Computed values

We ran LAK on LuCoC2 (space group Amm2) (remark: in its own antiferromagnetic order) and found that its magnetic moment is 0.00 μB/atom.
When chromium(III) sulphate (space group R-3) is calculated with PBE (remark: in its own antiferromagnetic order), the magnetic moment is 0.00 μB/atom.
When EuPd2Si2 (space group I4/mmm) is calculated with revPBE (remark: in its own antiferromagnetic order), the magnetic moment is 0.00 μB/atom.
We ran revTPSS on Co3Al2Si3O12 (space group Ia-3d) (remark: in its own antiferromagnetic order) and found that its magnetic moment is 0.00 μB/atom.
When crednerite CuMnO2 is calculated with rev-vdW-DF2 (remark: in its own antiferromagnetic order), the magnetic moment is 0.00 μB/atom.
When Cu12Sb4S13 (space group I-43m) is calculated with vdW-DF-cx, the magnetic moment is 0.00 μB/atom.
When rutile manganese difluoride is calculated with SCAN (remark: in its own antiferromagnetic order), the magnetic moment is 0.00 μB/atom.
We ran PBE0 on tetragonal pentamolybdenum trisilicide (space group I4/mcm) and found that its magnetic moment is 0.00 μB/atom.
We ran BLYP on perovskite YTiO3 (space group Pnma) and found that its magnetic moment is 0.20 μB/atom. Experiment gives it a saturation moment per atom of 0.168 μB (orthorhombic GdFeO3-type perovskite, single crystal, 5 K, SQUID magnetometry).
When manganese dibromide (space group P-3m1) is calculated with HSE06 (remark: in its own antiferromagnetic order), the magnetic moment is 0.00 μB/atom.
When uranium(IV) oxide (space group Fm-3m) is calculated with B3LYP (remark: in its own antiferromagnetic order), the magnetic moment is 0.00 μB/atom.
When ZrMo2 Laves phase is calculated with LDA, the magnetic moment is 0.00 μB/atom.
When hexagonal MnPtGa (space group P63/mmc) is calculated with r2SCAN, the magnetic moment is 1.35 μB/atom. Measurements on it find a saturation moment per atom of 0.8767 μB (Ni2In type, powder, 4 K, VSM magnetometry).
When CdCl2-type cobalt dichloride is calculated with AM05 (remark: it relaxed far from the starting structure), the magnetic moment is 1.00 μB/atom.
When Ce3Al (space group P6_3/mmc) is calculated with optB88-vdW, the magnetic moment is 0.56 μB/atom.
We ran OFR2 on B20 iron germanide and found that its magnetic moment is 0.53 μB/atom. Measurements on it find a saturation moment per atom of 0.5 μB (B20, bulk, field-saturated helimagnet).
We ran PBE+D3 on Gd-211 (Gd211) (remark: in its own antiferromagnetic order) and found that its magnetic moment is 0.00 μB/atom.
When post-perovskite calcium iridate is calculated with vdW-DF3-opt2 (remark: in its own antiferromagnetic order), the magnetic moment is 0.00 μB/atom. As measured, it has a saturation moment per atom of 0.008 μB (polycrystal, 5 K, SQUID magnetometry).
When L12 FePt3 (space group Pm-3m) is calculated with BLYP (remark: in its own antiferromagnetic order), the magnetic moment is 0.00 μB/atom. In experiments on Fe0.25Pt0.75 (alloy, Fm-3m), the saturation moment per atom is 0.94 μB (4.2 K, magnetization).
When cadmium chromium sulfide thiospinel is calculated with vdW-DF-cx, the magnetic moment is 0.86 μB/atom. In the lab, it shows a saturation moment per atom of 0.86 μB (spinel).
We ran BEEF-vdW on europium titanium oxide (space group Pm-3m) and found that its magnetic moment is 1.39 μB/atom. Experimentally, EuTiO3 (I4/mcm) has a saturation moment per atom of 1.386 μB (powder, in a saturating field, 1.3 K, saturation magnetisation above 1.4 T).
When γ′-trinickel aluminide is calculated with r²SCAN+D4, the magnetic moment is 0.22 μB/atom. In the lab, Ni3Al (Pm-3m) shows a saturation moment per atom of 0.0575 μB (L12).
When Ni2ZrAl (space group Fm-3m) is calculated with HSEsol, the magnetic moment is 0.22 μB/atom.
We ran PBE0 on Ba2GdInTe5 (space group Cmc21) (remark: in its own antiferromagnetic order) and found that its magnetic moment is 0.00 μB/atom.
When rocksalt samarium monosulphide (4f electrons treated as valence) is calculated with HSEsol, the magnetic moment is 3.00 μB/atom.
When Li3NiCoMnO6 (space group C2) is calculated with r²SCAN0 (remark: in its own antiferromagnetic order), the magnetic moment is 0.00 μB/atom.
When hcp gadolinium metal is calculated with PBEsol (remark: in its own antiferromagnetic order), the magnetic moment is 0.00 μB/atom. Experimentally, it has a saturation moment per atom of 7.56 μB (hcp, 0 K).
When FeSb2O4 (space group P42/mbc) is calculated with HSEsol (remark: in its own antiferromagnetic order), the magnetic moment is 0.00 μB/atom.
When NaVSi2O6 pyroxene is calculated with r²SCAN+D3 (remark: in its own antiferromagnetic order), the magnetic moment is 0.00 μB/atom.
When Eu2ZnGe2OS6 (space group P-42_1m) is calculated with vdW-DF3-opt2 (remark: in its own antiferromagnetic order), the magnetic moment is 0.00 μB/atom.
When layered LiVO2 (space group R-3m) is calculated with LDA, the magnetic moment is 0.00 μB/atom.
When KEuSiS4 (space group P2_1) is calculated with r2SCAN, the magnetic moment is 0.86 μB/atom.